Computed values

NaNbO$_2$ in P6$_3$/mmc, No. 194 was studied in r²SCAN with the gap of HSE06, with independent particles, where its extinction coefficient k of the film at 365 nm equals 1.07 and its thin-film refractive index (n) at λ = 365 nm equals 3.19.
SrCu4P3 in P4/mmm was studied in r²SCAN, where its λ × mean-squared phonon energy from r2SCAN (SOC correction included, if any) equals 138 meV² and its electron-phonon-coupling-weighted log-average phonon energy equals 14.4 meV.
Ta$_3$Te$_2$ in I4/mmm, No. 139 was studied in Meep, on r²SCAN+rVV10, where its extinction ratio of the wire-grid polariser at a wavelength of 193 nm equals 20.6 dB and its wire-grid polarizer transmittance at 193 nm equals 35 %.
the La$_2$NiP$_2$ (20$\bar{2}$3) surface in P6$_3$/mmc, No. 194 (no spin) was studied in r²SCAN, where its surface energy γ equals 1.14 J m-2.
Sc$_2$ZrN$_3$ in Immm, No. 71 was studied in isotropic Eliashberg theory in PBEsol, where its T$_c$ (isotropic Migdal–Eliashberg) equals 0.1 K.
Within r²SCAN, Ag$_2$BeSnS$_4$ in I$\bar{4}$2m, No. 121 is found to have a crystallographic density D$_x$ of 4.63 g/cm3 and a decomposition energy ΔE$_d$ (compound minus competing phases) of 35 meV per atom.
Within r²SCAN, from the optical spectrum, Y$_2$In$_2$Te in R$\bar{3}$m, No. 166 is found to have an intraband plasma frequency of 4.13 eV.
Within HSE06, CuAuTe$_2$Se$_2$ in P2$_1$/m, No. 11 is found to have a calculated electronic band gap of 0.00 eV.
Within r²SCAN, chalcopyrite ZnSnAs$_2$ is found to have a rigidity modulus of 36 GPa and a Young's modulus of elasticity of 90 GPa. When it is measured, the Young's modulus is 98 GPa.
Within r²SCAN, Mo$_2$AlC MAX phase in P6$_3$/mmc, No. 194 is found to have a clean-limit λ$_L$ (r2SCAN, SOC-corrected where applicable) of 47 nm, a coherence length ξ of the defect-free superconductor from r2SCAN, with any correction for spin-orbit interaction of 1647 nm, a λ × mean-squared phonon energy from r2SCAN (SOC correction included, if any) of 449 meV², a r2SCAN logarithmically averaged phonon energy ħω_log, with the spin-orbit coupling correction if any of 24.9 meV and a clean-limit depairing current density of 2.82 MA/cm².
Within r²SCAN, Zr$_3$SiO$_8$ in P$\bar{4}$3m, No. 215 is found to have a ΔE$_f$ of -3.53 eV atom⁻¹.
Al$_8$Se in I4/mmm, No. 139 was studied in r²SCAN, for the best-conducting or the mean polarisation, where its lowest plasmon energy (best-conducting or mean polarization) equals 16.61 eV.
Within r²SCAN, Tc$_3$P in I$\bar{4}$2m, No. 121 is found to have a net magnetic moment μ of 0.00 μB per atom.
Within r²SCAN, SrY2Si3O10 in P-1 is found to have a cell volume per atom of 12.9 Å3/atom. Measurements on it find a volume of 12.83 Å³/atom (diffraction).
Within r²SCAN, Cu$_2$ZrAl in P4/mmm, No. 123 is found to have a cell volume per atom of 15.0 Å3/atom.
zinc-blende SrSe was studied in r²SCAN+rVV10, where its calculated electronic band gap equals 3.09 eV. Experimentally, SrSe (NaCl structure, Fm-3m) has a band gap of 3.81 eV (2 K, indirect, X-Gamma).
Ba$_2$MgH$_6$ in P$\bar{3}$m1, No. 164 (temperature: 300) was studied in Boltzmann equation in the hybrid HSE06, where its orientationally averaged κ$_{ph}$ at T = 300 K from the BTE with HSE06 force constants equals 4.93 W m⁻¹ K⁻¹, its phonon thermal conductivity κ$_{ph}$ in the direction where it is lowest, from the Boltzmann equation with HSE06 at 300 K equals 4.59 W m⁻¹ K⁻¹, its ratio of largest to smallest principal lattice thermal conductivity at 300 K from the phonon Boltzmann equation at the HSE06 level equals 1.22, its mode-averaged relative phonon linewidth ⟨Γ/ω⟩ (HSE06 + BTE, 300 K) equals 3.58 % and its relative weight of the Wigner coherence term in κ$_{lat}$ at 300 K (BTE with the HSE06 hybrid functional) equals 4.60 %.
Ba$_3$MoN$_3$ in P6$_3$/m, No. 176 was studied in r²SCAN, where its rigidity modulus equals 21 GPa and its Young's modulus of elasticity equals 54 GPa.
Within anisotropic Eliashberg theory in r²SCAN, CuGePSe in R3m, No. 160 is found to have a superconducting transition temperature from anisotropic Eliashberg theory in r2SCAN, including any correction for spin-orbit coupling of 0.0 K.
Zr$_2$Se in P6$_3$/mmc, No. 194 was studied in isotropic Eliashberg theory in r²SCAN, where its r2SCAN superconducting transition temperature from isotropic Eliashberg theory including any spin-orbit correction equals 0.0 K.
Within r²SCAN, Y4N3 in R-3m is found to have a cell volume per atom of 17.4 Å3/atom.
CdIn$_2$Se$_4$ in I$\bar{4}$2m, No. 121 was studied in Boltzmann equation in r²SCAN+rVV10, where its proportion of κ$_L$ due to wave-like phonon tunnelling at 300 K (Boltzmann equation, r2SCAN) equals 1.63 %, its anisotropy factor κ$_{lat}$(max)/κ$_{lat}$(min) at T = 300 K from the BTE with the r2SCAN meta-GGA equals 1.47, its κ$_{lat}$ along the lowest-conductivity axis (T = 300 K, BTE, r²SCAN) equals 3.28 W m⁻¹ K⁻¹, its average frequency-normalised phonon linewidth at 300 K (Boltzmann transport, r2SCAN) equals 1.06 % and its average lattice thermal conductivity at 300 K from the Boltzmann transport equation with r2SCAN equals 4.31 W m⁻¹ K⁻¹.
SrZnO2 in Pnma was studied in r²SCAN, where its lattice thermal conductivity κ$_a$ at 300 K from r2SCAN BTE calculations equals 5.28 W m⁻¹ K⁻¹, its lattice thermal conductivity along the b axis at 300 K (BTE, r2SCAN) equals 6.47 W m⁻¹ K⁻¹, its lattice thermal conductivity along the c axis at 300 K (BTE, r2SCAN) equals 3.90 W m⁻¹ K⁻¹, its Λ$_{50}$ at 300 K (phonon BTE, r2SCAN) equals 24.9 nm, its directionally averaged lattice thermal conductivity κ$_l$ at 300 K for a monoisotopic composition (Peierls–Boltzmann equation, r2SCAN) equals 5.27 W m⁻¹ K⁻¹ and its four-phonon (4ph) share of scattering among the phonons responsible for heat transport at 300 K from the Peierls–Boltzmann equation in r2SCAN equals 5.8 %.
Within r²SCAN, Ti6Ga2C in P4/mmm is found to have a width of the spectral range with hyperbolic behavior of 0.00 eV, a chroma C* of 2, a CIELAB lightness of 77, a CIELAB red–green component of -2, a b* component in CIE L*a*b* color space of 1 and a plasma energy (minimum over polarisation directions) of 2.65 eV.
The (10-12) surface of Hf in P6/mmm was studied in r²SCAN, where its surface energy γ equals 2.16 J m-2.
Sr$_3$WO$_6$ in P2$_1$/c, No. 14 was studied in HSE06, where its calculated electronic band gap equals 4.55 eV.
Within Boltzmann equation in r²SCAN, MgSb2O6 in P42/mnm is found to have a proportion of κ$_L$ due to wave-like phonon tunnelling at 300 K (Boltzmann equation, r2SCAN) of 1.03 %, an anisotropy factor κ$_{lat}$(max)/κ$_{lat}$(min) at T = 300 K from the BTE with the r2SCAN meta-GGA of 1.20, a κ$_{lat}$ along the lowest-conductivity axis (T = 300 K, BTE, r²SCAN) of 27.52 W m⁻¹ K⁻¹, an average frequency-normalised phonon linewidth at 300 K (Boltzmann transport, r2SCAN) of 0.71 % and an average lattice thermal conductivity at 300 K from the Boltzmann transport equation with r2SCAN of 29.33 W m⁻¹ K⁻¹.
Within a fit to the RPA's screening (on r²SCAN's bands), Ag$_2$ZnSiTeSe$_3$ in Cm, No. 8 is found to have a screening parameter μ of 1.21 Å⁻¹.
BaIn$_2$As$_2$ in P2/m, No. 10 (temperature: 600, carriers: electrons, doping: 19) was studied in r²SCAN, where its ratio of the maximum n-type power factor along the best axis to the worst-axis power factor at the same carrier concentration (AMSET, 600 K) equals 4.3, its ZT at optimal n-type doping (T = 600 K, assumed κ$_L$) equals 0.27, its deformation potential constant E$_1$ for electrons equals 3.2 eV, its ion-clamped dielectric constant passed to AMSET equals 12.1 and its AMSET input static dielectric constant ε$_0$ equals 19.7.
AcAsO in P222$_1$, No. 17 was studied in r²SCAN, where its ΔE$_f$ equals -2.47 eV atom⁻¹.
DyAgSi in P$\bar{6}$2m, No. 189 was studied in r²SCAN, where its cell volume per atom equals 19.8 Å3/atom.
the Y$_2$SnTe (10$\bar{1}$4) surface in R$\bar{3}$m, No. 166 was studied in r²SCAN, where its surface energy γ equals 0.60 J m-2.